DFT results

crystal & space group & system & method & remark & result & expt. \\
\hline
LiTiZr2O6 & I4/m & - & MS2 & - & electronic density of states near the Fermi level (within about 0.2 eV) 0.266 states/eV per atom & - \\
Ga$_3$ZnTi$_2$ & Cmmm & -1.5% [100] uniaxial strain & DFT-HSE06 & - & calculated E$_{gap}$ 0.00 eV & - \\
Ir7GeSi6 & P4/mmm & - & DFT-PBEsol & - & density ρ 14.04 g cm⁻³; average nearest-neighbor distance 2.572 Å; cell length a 2.831 Å; c lattice constant 23.41 Å; mean distance between the Ir site and its first-shell neighbors 2.653 Å & - \\
antifluorite Mg$_2$C & - & +2% [111] uniaxial strain, lateral dimensions fixed & AM05 & - & calculated E$_{gap}$ 0.62 eV & - \\
NpTe & Pm-3m & - & PBEsol+D3(BJ) & - & electronic density of states near the Fermi level (within about 0.2 eV) 2.997 states/eV per atom; avg. Fermi velocity v$_F$ 1.202 10⁵ m/s; spin polarisation in the vicinity of the Fermi level 87.07 %; isotropic shear modulus μ (Hill approximation) 53.97 GPa; Young's modulus (Voigt–Reuss–Hill average) 134.9 GPa; second-order elastic constant C$_{11}$ 141.6 GPa & - \\
Cu$_8$Ni$_2$RuCo & I4/mmm & - & optB88-vdW & doubtful: it includes the strain energy of another functional's geometry & formation enthalpy 0.11 eV per atom & - \\
CdHfO3 & R-3 & - & DFT (LDA) & - & mean atomic volume 12.6 Å^3/atom & - \\
NiRuTi$_2$As$_2$ & I$\bar{4}$2d & - & HSE12s & - & calculated E$_{gap}$ 0.72 eV & - \\
InAuPd$_4$ & C2/m & +0.8% equibiaxial strain in (001) & DFT (LDA) & - & electronic density of states near the Fermi level (within about 0.2 eV) 0.481 states/eV per atom & - \\
C$_{28}$H$_{22}$O$_2$S$_4$ & P2$_1$/c & - & SCC-DFTB+LJ (tight binding) & - & hole effective mass m$_h$* harmonically averaged over directions 4.194 mₑ & - \\
IrKS$_2$ & P$\bar{3}$m1 & - & Hartree-Fock+SOC & - & mean atomic volume 21.8 Å^3/atom & - \\
Hf3S5Te & P3m1 & +3% shear strain between [11-20] and [0001] & r2SCAN+D3(BJ) & - & average nearest-neighbor distance 2.570 Å; minimum first-shell coordination distance d$_{min}$ of Hf 2.504 Å; longest Hf bond length in the first coordination shell 2.550 Å & - \\
BiTe & Fm$\bar{3}$m & - & DFT-r2SCAN & - & mean atomic volume 33.8 Å^3/atom & volume = 33.85 Å³/atom (diffraction) \\
Ba4Rh2AgAuN2 & I4/mmm & - & DFT-HSE06 & - & electronic density of states near the Fermi level (within about 0.4 eV) 0.340 states/eV per atom & - \\
MnTe & F-43m & +1.5% biaxial strain in the (111) plane & WC & - & electronic density of states near the Fermi level (within about 0.2 eV) 0.584 states/eV per atom; avg. Fermi velocity v$_F$ 1.847 10⁵ m/s; spin polarisation in the vicinity of the Fermi level -60.41 %; largest local spin magnetic moment μ$_{spin}$ 4.325 Bohr magnetons & unstrained MnTe (P63/mmc): ordered moment = 4.35 μB (single crystal, for Mn, single-crystal neutron diffraction at 90 K) \\
hcp Cd & P6$_3$/mmc & external pressure of 3 GPa & PET-OMAD-S (machine-learned potential) & - & wavenumber of the lowest-lying optical phonon at the Brillouin zone centre (negative if imaginary) 40.24 1/cm & - \\
Sr4GeSeCl2 & P2/m & - & DFT-PBEsol & - & incompressibility 27 GPa & - \\
PbZr$_4$C$_2$Se & P$\bar{6}$m2 & - & DFT-PBEsol & - & incompressibility 141 GPa & - \\
Mo$_2$CuZnO$_8$ & P$\bar{1}$ & - & MACE-MPA-0 (machine-learned potential) & - & mean atomic volume 12.4 Å^3/atom & - \\
K3RbCl8F4 & I4/mmm & - & DFT-HSE06 & - & calculated minimum direct band gap 4.246 eV; hole effective mass m$_h$* harmonically averaged over directions 2.365 mₑ & - \\
Mg2ZnAs2 & Ibam & - & revTPSS & - & calculated E$_{gap}$ 0.00 eV & - \\
Sn$_2$Ge$_3$Se$_2$Te$_3$ & Imm2 & +1.5% [001] uniaxial strain & DFT-PBEsol & - & mean atomic volume 26.7 Å^3/atom & - \\
CdPbS$_2$ & P3m1 & - & GLLB-SC & - & calculated E$_{gap}$ 2.51 eV & - \\
CuLaBaS$_2$Se & Cmcm & - & DFT-r2SCAN & - & formation enthalpy -1.95 eV per atom & - \\